Simulation summary

| Compound | Space group | System | Method | Result | measured |
|---|---|---|---|---|---|
| hcp silver | - | at 1.5 GPa | r²SCAN | density of electronic states g(E) within roughly 0.2 eV on either side of the Fermi level 0.264 states/eV per atom; average electron speed at the Fermi level 14.27 10⁵ m/s; Drude ħω_p (rms average over x, y and z) 9.328 eV; unscreened plasma energy in the basal plane 9.353 eV; Drude plasma frequency for light polarized along c 9.276 eV; ⟨ρλ⟩ (orientational average) 8.360 10⁻¹⁶ Ω m² | Ag (Fm-3m) at ambient pressure: plasma energy = 8.88 eV (Drude fit to reflectance), plasma energy = 9.02 eV (Drude fit to optical data), plasma energy = 9.2 eV (Drude plasma energy) |
| B1 hafnium nitride | - | - | r²SCAN | density of electronic states g(E) within roughly 0.2 eV on either side of the Fermi level 0.298 states/eV per atom; average electron speed at the Fermi level 11.13 10⁵ m/s; Drude ħω_p (rms average over x, y and z) 9.350 eV; ⟨ρλ⟩ (orientational average) 6.514 10⁻¹⁶ Ω m² | HfN (Fm-3m): plasma energy = 8.01 eV (film, 295 K, Drude-Lorentz fit to published optical spectra) |
| Cu3Au-type HfRh3 | - | - | DFT-LDA | density of electronic states g(E) within roughly 0.2 eV on either side of the Fermi level 0.873 states/eV per atom; average electron speed at the Fermi level 4.413 10⁵ m/s | - |
| PtCoNiAl3 | P4mm | - | GGA-PBEsol | density of electronic states g(E) within roughly 0.2 eV on either side of the Fermi level 0.489 states/eV per atom; Voigt–Reuss–Hill shear modulus 75.21 GPa; modulus of elasticity (Hill average) 199.4 GPa; C11 262.7 GPa; C12 138.1 GPa; C13 171.5 GPa | - |
| rocksalt scandium nitride | - | - | DFT-LDA | density of electronic states g(E) within roughly 0.2 eV on either side of the Fermi level 0.036 states/eV per atom | - |
| Ti3CN2 | I4/mmm | - | rev-vdW-DF2 | density of electronic states g(E) within roughly 0.2 eV on either side of the Fermi level 0.358 states/eV per atom | - |
| C15 HfNi2 | Fd-3m | - | TPSS | density of electronic states g(E) within roughly 0.2 eV on either side of the Fermi level 0.632 states/eV per atom | - |
| TiTaCN | P3m1 | - | r²SCAN | density of electronic states g(E) within roughly 0.2 eV on either side of the Fermi level 0.247 states/eV per atom; average electron speed at the Fermi level 4.236 10⁵ m/s | - |
| Hf2AlNbN4 | I-4m2 | - | GGA-PBEsol | density of electronic states g(E) within roughly 0.2 eV on either side of the Fermi level 0.223 states/eV per atom; Voigt–Reuss–Hill shear modulus 171.4 GPa; modulus of elasticity (Hill average) 427.6 GPa; C11 587.0 GPa; C12 127.5 GPa; C13 121.4 GPa | - |
| HfMoTi2N4 | I-4m2 | cell parameters taken from HfZrTi2N4 | GGA-PBEsol | density of electronic states g(E) within roughly 0.2 eV on either side of the Fermi level 0.599 states/eV per atom | - |
| InCu2Sn | P-6m2 | cell parameters taken from AgCu2Sn | GGA-PBEsol | density of electronic states g(E) within roughly 0.2 eV on either side of the Fermi level 0.344 states/eV per atom; average electron speed at the Fermi level 10.88 10⁵ m/s; Drude ħω_p (rms average over x, y and z) 8.268 eV; unscreened plasma energy in the basal plane 8.646 eV; Drude plasma frequency for light polarized along c 7.455 eV; ⟨ρλ⟩ (orientational average) 8.484 10⁻¹⁶ Ω m² | - |
| CuIr | P-3m1 | cell parameters taken from RuIr | GGA-PBEsol | density of electronic states g(E) within roughly 0.2 eV on either side of the Fermi level 0.904 states/eV per atom; average electron speed at the Fermi level 3.920 10⁵ m/s; Drude ħω_p (rms average over x, y and z) 6.005 eV; unscreened plasma energy in the basal plane 6.137 eV; Drude plasma frequency for light polarized along c 5.733 eV; ⟨ρλ⟩ (orientational average) 7.238 10⁻¹⁶ Ω m² | - |